Computed values

According to r2SCAN, YTi₂Ir₃ [P4/mmm] has a ρλ product along the least favorable axis of 50.3 ×10⁻¹⁶ Ω m².
At the r2SCAN+rVV10 level, DyEr₂In₃Te₆ [C2/m] shows an enthalpy of formation of -1.12 eV/atom.
At the r2SCAN level, V5Fe4P4 [I4/m] shows an avg. Bader vol. (V) of 10.2 Å3, an avg. Bader vol. (Fe) of 10.7 Å3 and an avg. Bader vol. (P) of 16.1 Å3.
According to r2SCAN, Ba3O2F [Immm] has a volume per atom of 21.2 Å³/atom.
According to r2SCAN, Y₂NbCo₂ [Immm] has an enthalpy of formation of -0.04 eV/atom.
At the r2SCAN level, CaB₂S₄ [Pbcn] shows a hole eff. mass (b direction) of 0.62 mₑ, a hole mass along the a-axis of 0.80 mₑ and a hole effective mass along [001] of 9.9 mₑ.
According to r2SCAN, CeFe₂Si₂ [I4/mmm] has an enthalpy of formation of -0.51 eV/atom.
At the r2SCAN+rVV10 level, Ce₃Al₂I₂ [C2/m] shows a volume per atom of 31.4 Å³/atom. When it is measured, the volume is 31.06 Å³/atom (293 K, diffraction).
According to r2SCAN+rVV10, Sc5HfSb6 [C2/m] has an average QTAIM charge of Sc of 1.57 e, an average QTAIM charge of Hf of 1.63 e and an average QTAIM charge of Sb of -1.58 e.
According to r2SCAN, Sc₂Mn₂Ni₁₅ [R3̄m] has a magnetic moment of 0.78 μB/atom.
According to r2SCAN, UAs [R-3m] has an occupied As 4p band center relative to the Fermi level of -2.69 eV.
At the r2SCAN level, CaRhIn₅ [P4/mmm] shows a Drude plasma energy ħΩ_p of 5.01 eV, an RMS Fermi velocity of 8.16 ×10⁵ m/s, a λ × ρ_0 of 17.1 ×10⁻¹⁶ Ω m², a lowest plasma frequency ω_p of 4.56 eV, a Drude plasma energy (maximum over directions) of 5.22 eV and a product of bulk resistivity and mean free path (ρ_0λ) along the optimal axis of 15.9 ×10⁻¹⁶ Ω m².
At the r2SCAN level, Zr2Cu2Sn [Cmmm] shows an enthalpy of formation of -0.35 eV/atom.
At the r2SCAN+rVV10 level, K₂PbTh₂Te₆ [C2/m] shows a calculated smallest direct band-gap energy E_g,dir of 2.28 eV and a calculated band gap including spin-orbit coupling of 2.02 eV.
At the r2SCAN+U level, Sr3CrTa2O9 [P-3m1] shows a magnetic moment of 0.13 μB/atom.
At the r2SCAN+U+rVV10 level, Sr₃LaBi₄Cu₂O₁₂ [P1] shows a Drude plasma energy ħΩ_p of 1.94 eV, an RMS Fermi velocity of 4.81 ×10⁵ m/s, a λ × ρ_0 of 66.8 ×10⁻¹⁶ Ω m², a lowest plasma frequency ω_p of 0.08 eV, a Drude plasma energy (maximum over directions) of 2.50 eV and a product of bulk resistivity and mean free path (ρ_0λ) along the optimal axis of 40.2 ×10⁻¹⁶ Ω m².